DFT results

Task: estimate the PBEsol0 result for Sc2InAlN4 (Cm) (at 5 GPa).
Answer: calculated smallest valence-to-conduction band gap at the same k-point 3.352 eV

Task: estimate the PBEsol result for LaH2F (P6/mmm) (-0.8% uniaxial strain along [11-20]).
Answer: strain energy 0.428 meV/atom and uniaxial stress (tension positive) -0.797 GPa

Q: What does Stillinger-Weber (force field) give for Cd6 S3 Se2 Te1 (P31m) (-1.5% strain applied along the [1-100] axis)?
A: The cell volume per atom is 27.0 Å3/atom.

Task: estimate the PBEsol result for Pt4GeHf (P-6m2).
Answer: cell volume per atom 16.0 Å3/atom

Task: estimate the rev-vdW-DF2 result for rhombohedral CrBr3.
Answer: unit-cell parameter a 6.322 Å, length of lattice vector c 18.22 Å, density ρ 4.609 g cm⁻³ and mean nearest-neighbour distance 2.503 Å
When CrBr3 (R-3) is measured, a = 6.26 Å (hR8) and the density is 4.68 g/cm³ (hexagonal, 298 K).

Task: estimate the PBE result for Hf1 O3 Sr1 (Imma) (under biaxial strain of +3% in the (001) plane, other dimensions fixed) (remark: doubtful).
Answer: directional harmonic mean hole mass ⟨1/m_h*⟩⁻¹ 2.195 m_0

Task: estimate the rev-vdW-DF2 result for B3 Ga3 N4 P2 (P3m1) (keeping the Al3B3N4P2 lattice).
Answer: N(E) within ~0.4 eV of E_F 0.235 states/eV per atom

Q: What does PBE give for Al3 As5 Ga3 Sb1 (P3m1) (under biaxial strain of -1.5% in the (10-10) plane)?
A: The cell volume per atom is 24.2 Å3/atom.

Task: estimate the rigid-ion Morse (force field) result for cubic SrTiO3 (Pm-3m) (under biaxial strain of +2.4% in the (001) plane).
Answer: cell volume per atom 12.4 Å3/atom
Measurements on unstrained SrTiO3 (Pm-3m) find a volume of 11.91 Å³/atom (diffraction).

Q: What does PBE+D3(BJ) give for Hg2 Sb2 Te5 (P-3m1) (under biaxial strain of +2% in the (0001) plane, other dimensions fixed)?
A: The calculated VBM–CBM gap is 0.00 eV.

Task: estimate the PBE result for Ca2 O6 Ti1 Zr1 (P4mm) (remark: doubtful).
Answer: directional harmonic mean hole mass ⟨1/m_h*⟩⁻¹ 1.532 m_0

Task: estimate the SevenNet-l3i5 (machine-learned potential) result for Cr2 I1 P1 (Pmn21) (uniaxial strain ∥ [001]: +2%, transverse dimensions constant) (remark: doubtful).
Answer: strain energy 4.089 meV/atom and uniaxial stress (tension positive) 3.486 GPa

Task: estimate the PBE result for α-GaN (+2.4% strain applied along the [1-100] axis).
Answer: cell volume per atom 12.3 Å3/atom
In experiments on unstrained GaN (P63mc), the volume is 11.52 Å³/atom (diffraction).

Task: estimate the BLYP result for Mo1 Ti1 (C2/m) (+0.75% strain applied along the [001] axis).
Answer: N(E) within ~0.2 eV of E_F 1.335 states/eV per atom

Q: What does WC give for O4 Se2 Ti3 (C2)?
A: The directional harmonic mean hole mass ⟨1/m_h*⟩⁻¹ is 1.520 m_0.

Q: What does MS2 give for Al2 Ba1 Hf1 O6 (R32) (remark: doubtful: it includes the strain energy of another functional's geometry)?
A: The E_form is -3.05 eV atom⁻¹.

Q: What does r2SCAN give for RbKCa2F6 (Fm-3m) (+1% uniaxial strain along [001])?
A: The m_e* is 0.54 m_0.

Task: estimate the PET-MAD-S 1.6+D3(BJ) (machine-learned potential) result for N2 O1 Si2 (Cmc21) (+2% strain applied along the [100] axis).
Answer: lowest optical phonon frequency at Γ (imaginary shown as negative) 187.6 1/cm

Task: estimate the r2SCAN result for wurtzite H4NF (under biaxial strain of -1% in the (0001) plane).
Answer: m_e* 0.63 m_0

Task: estimate the PBEsol result for Ru1 Si2 (Fm-3m) (keeping the NiSi2 lattice).
Answer: lowest optical phonon frequency at Γ (imaginary shown as negative) 360.8 1/cm

Task: estimate the PBEsol result for B4 Co1 Fe3 (Pm) (under biaxial strain of -3.6% in the (010) plane, other dimensions fixed).
Answer: N(E) within ~0.2 eV of E_F 0.727 states/eV per atom, spin polarization P close to the Fermi level -72.33 % and maximum spin magnetic moment on a single atom 1.044 μB

Task: estimate the PBEsol result for Ge1 S3 Sn4 Te2 (Cm) (+3% strain applied along the [010] axis).
Answer: unit-cell parameter a 7.143 Å, b lattice parameter 4.283 Å, length of lattice vector c 17.07 Å, density ρ 5.786 g cm⁻³, mean nearest-neighbour distance 2.848 Å and shortest bond length from Te to its first coordination sphere 2.892 Å

Task: estimate the PBE result for ordered Mg0.5Zn0.5O (P3m1) (-1% strain applied along the [0001] axis).
Answer: unit-cell parameter a 3.310 Å, length of lattice vector c 5.156 Å, density ρ 4.130 g cm⁻³, mean nearest-neighbour distance 1.994 Å, shortest bond length from O to its first coordination sphere 1.985 Å and longest O bond length in the first coordination shell 2.007 Å

Q: What does PBEsol give for O5 Sb1 Ta1 (I4mm) (under 20 GPa)?
A: The dilatation ΔV/V is -15.88 %.